DFT results

Formula	Symmetry	Method	Average volume per atom [Å3/atom]	observed
Tl3CO3F	P6_3/m	SevenNet-0 (machine-learned potential)	19.7	Tl3CO3F (P21/m): volume = 18.27 Å³/atom (diffraction)
Ba3HgN2O	P4/mmm	DFT-LDA	21.7	-